Calculations on a 2D form of copper tungsten sulfide (ΔL/L_0 = +4% along the in-plane direction orthogonal to a shortest lattice vector, other dimensions clamped) with HSE06 yield a calculated smallest direct gap of 2.846 eV.
Calculations on ordered Mg0.25Cd0.25Zn0.5O (Pm) with r²SCAN+D3(BJ) yield a calculated smallest direct gap of 1.194 eV.
With PBE, we obtain for ordered Cd0.25Zn0.75Se0.25S0.25Te0.5 (Cm) a calculated smallest direct gap of 0.662 eV.
Calculations on ordered Ga0.5Al0.5As0.5Sb0.5 (P3m1) ((0001) in-plane biaxial strain of +2%) with LDA (remark: doubtful: the gap is so narrow that the bands may be crossed or inverted) yield a calculated smallest direct gap of 0.138 eV.
With HSE06@PBE, we obtain for In2Ga3Al3N8 (Pm) (-1.5% biaxial strain in the (001) plane) a calculated smallest direct gap of 2.207 eV.
With HSE06@PBE, we obtain for Sn2Ge3SiN8 (C2/m) (+1.6% uniaxial strain along [100]) a calculated smallest direct gap of 2.124 eV.
In the lab, BiNbO4 (P-1) shows an optical gap of 3.36 eV (at an unstated temperature, by diffuse reflectance, on a polycrystal). With TPSS, we obtain for bismuth niobate (Cmmm) a calculated smallest direct gap of 1.435 eV.
With revPBE, we obtain for BaBr6Cs4 (R-3c) (ε_[11-20] = +1.2%, uniaxial) a calculated smallest direct gap of 4.531 eV.
With HSE06@PBE, we obtain for a 2D form of HfPtSSe3 a calculated smallest direct gap of 1.750 eV.
As measured, GaAlO3 (alloy, R-3c) has a band gap of 6.45 eV (film, XPS energy-loss onset). With HSE06@PBE, we obtain for GaAlO3 (R-3) a calculated smallest direct gap of 5.950 eV.
Experiment gives CdIn2Se4 (I-4) a smallest direct gap of 1.49 eV (β, absorption edge). Calculations on defect chalcopyrite cadmium indium selenide with PBE yield a calculated smallest direct gap of 0.954 eV.
Calculations on ordered In2S1.5Te1.5 (Cm) with HSE06@PBE (remark: doubtful: the step to a band edge, which was taken from another method's bands, may not hold here) yield a calculated smallest direct gap of 0.577 eV.
With PBE+D3(BJ), we obtain for AgLa3S7Si (P63) ((0001) in-plane biaxial strain of -0.5%) a calculated smallest direct gap of 2.063 eV.
With GW (G₀W₀@PBE), we obtain for ordered Hf0.5Zr0.5S2 (P-3m1) ((0001) in-plane biaxial strain of +1.5%) a calculated smallest direct gap of 2.323 eV.
In the lab, Al2O5Si (Pnma) shows a band gap of 9.1 eV (single crystal, XPS valence edge plus core-level electron energy loss onset). Calculations on Al2O5Si (C2/c) with HSE06@PBE yield a calculated smallest direct gap of 7.938 eV.
In experiments on HfSe2 (1T, P-3m1) at ambient pressure, the smallest direct gap is 2.02 eV (reflectivity). With r²SCAN+SOC, we obtain for 1T-hafnium diselenide (at 1 GPa) a calculated smallest direct gap of 1.330 eV.
With PBE0, we obtain for titanium orthosilicate (I-4) a calculated smallest direct gap of 6.874 eV.
With LDA, we obtain for GeN2OSi (Cc) (+3% equibiaxial strain in (001), other strain components zero) a calculated smallest direct gap of 3.080 eV.
With HSE06, we obtain for BaPbTi2O6 (Pmm2) (+1.6% biaxial strain in the (010) plane) a calculated smallest direct gap of 3.478 eV.
With RPBE+D3, we obtain for AlBNAs (P-6m2) a calculated smallest direct gap of 0.619 eV.
Calculations on sulfur diiodide (P42/mnm) with rev-vdW-DF2 yield a calculated smallest direct gap of 0.966 eV.
With GW (G₀W₀@PBEsol), we obtain for ordered Hf0.5Zr0.5O2 (Pc) ((001) in-plane biaxial strain of -1.5%) a calculated smallest direct gap of 5.874 eV.
With PBE, we obtain for a 2D form of tin monosulfide a calculated smallest direct gap of 1.593 eV.
When AlSb (F-43m) is measured, the smallest direct gap is 2.4 eV (zincblende). With PBE0@PBE, we obtain for zinc-blende aluminum antimonide a calculated smallest direct gap of 3.073 eV.